First-principles data

We ran LDA on ordered GaP0.75As0.25 (Amm2, No. 38) and found that its V/N is 20.6 Å³/atom.
We ran GGA-PBEsol on PtGa4 (Ccce, No. 68) and found that its V/N is 17.5 Å³/atom.
When SiGe7 (R3) is calculated with r²SCAN, the V/N is 20.7 Å³/atom.
We ran r²SCAN on fcc barium metal and found that its V/N is 67.1 Å³/atom. In the lab, Ba (Im-3m) shows a volume of 63.44 Å³/atom (300 K, diffraction).
We ran MACE-MPA-0 (machine-learned potential) on thortveitite-type cadmium pyroarsenate and found that its V/N is 14.5 Å³/atom. Experimentally, Cd2As2O7 (C2/m) has a volume of 13.55 Å³/atom (293 K, diffraction).
When ScInGe2O7 (C2) is calculated with GGA-PBE, the V/N is 13.2 Å³/atom.
When CoAlO3 (R-3) is calculated with PET-MAD-S 1.6 (machine-learned potential), the V/N is 8.5 Å³/atom.
We ran GGA-PBE on MgIn2N2 (R-3m, No. 166) and found that its V/N is 15.0 Å³/atom.
We ran PET-OMAD-S (machine-learned potential) on ordered Al0.5Ga1.5O3 (Cm, No. 8) and found that its V/N is 10.2 Å³/atom.
When C49 titanium disilicide is calculated with SevenNet-0 (machine-learned potential), the V/N is 14.4 Å³/atom. Experiment gives TiSi2 (Fddd) a volume of 14.14 Å³/atom (diffraction).
We ran GGA-PBEsol on Ti3Nb2N5 (Immm, No. 71) and found that its V/N is 9.8 Å³/atom.
We ran GGA-PBE on CoNi2Si6 (Immm) and found that its V/N is 13.1 Å³/atom.
When C11b niobium disilicide is calculated with MACE-MPA-0 (machine-learned potential), the V/N is 14.7 Å³/atom. In the lab, NbSi2 (P6222) shows a volume of 14.60 Å³/atom (diffraction).
We ran PET-OMAD-S (machine-learned potential) on Ta2NbC3 (P-3m1, No. 164) and found that its V/N is 11.0 Å³/atom.
We ran MACE-MPA-0 (machine-learned potential) on TiPdSi2 (Pmn2_1, No. 31) and found that its V/N is 14.2 Å³/atom.
We ran GGA-PBEsol on VSiC2 (R3m) and found that its V/N is 10.8 Å³/atom.
When lutetium trifluoride (P-3m1, No. 164) is calculated with PET-OMat-S (machine-learned potential), the V/N is 13.8 Å³/atom.
When caesium lead iodide (P4/mbm, No. 127) is calculated with GGA-PBE, the V/N is 50.8 Å³/atom. As measured, CsPbI3 (Pnma) has a volume of 44.39 Å³/atom (293 K, diffraction).
When titanium orthosilicate (P321, No. 150) is calculated with GGA-PBE, the V/N is 19.1 Å³/atom.
We ran CHGNet 0.3.0 (machine-learned potential) on Ti2BC (P21/m) and found that its V/N is 10.6 Å³/atom.
We ran PET-MAD-S 1.6 (machine-learned potential) on InB2N3 (Cmc2_1, No. 36) and found that its V/N is 8.2 Å³/atom.
We ran MACE-MPA-0+D3(BJ) (machine-learned potential) on RbKS3 (Cmc2_1, No. 36) and found that its V/N is 28.6 Å³/atom.
We ran GGA-PBE on ordered InP0.6As0.4 (R3m, No. 160) and found that its V/N is 27.6 Å³/atom.
When ordered ZnS0.5Se0.5 (P-4m2, No. 115) is calculated with PET-OMat-S (machine-learned potential), the V/N is 21.9 Å³/atom.
We ran PET-OMAD-S+D3(BJ) (machine-learned potential) on ordered Hg0.5Zn0.5S0.5Se0.5 (P3m1, No. 156) and found that its V/N is 23.0 Å³/atom.
When ordered SnS1.5Se0.5 (Pm, No. 6) is calculated with PBE+D3(BJ), the V/N is 23.2 Å³/atom.
We ran PET-MAD-S 1.6 (machine-learned potential) on HfGeSi4N8 (P1, No. 1) and found that its V/N is 10.7 Å³/atom.
When CsRbSnI4Br2 (I-4m2, No. 119) is calculated with LDA, the V/N is 37.5 Å³/atom.
When ScInAl2N4 (R-3m) is calculated with PET-MAD-S 1.6+D3(BJ) (machine-learned potential), the V/N is 10.0 Å³/atom.
We ran GGA-PBEsol on B1 titanium monocarbide and found that its V/N is 9.9 Å³/atom. Experiment gives it a volume of 10.13 Å³/atom (diffraction).
When hafnium digermanide (Cmcm, No. 63) is calculated with PET-OMat-S (machine-learned potential), the V/N is 18.1 Å³/atom. In experiments on it, the volume is 18.03 Å³/atom (diffraction).
When ordered Hf0.25Ti0.75N (P4/mmm, No. 123) is calculated with PET-OMAD-S (machine-learned potential), the V/N is 9.9 Å³/atom.